| Crystal | Space group | System | Functional | Volume [Å³ per atom] | experiment |
|---|---|---|---|---|---|
| HfSi3C4 | R3m, No. 160 | - | OFR2 | 11.7 | - |
| LiMgHgP | F-43m, No. 216 | - | HSE06 hybrid DFT | 18.2 | - |
| α-SnS | Pnma | - | optPBE-vdW | 26.2 | volume 24.54 Å³/atom (diffraction) |
| Nb4Mo | I4/m, No. 87 | (001) biaxial strain, ε = +1% | PET-OMAD-S (machine-learned potential) | 17.2 | - |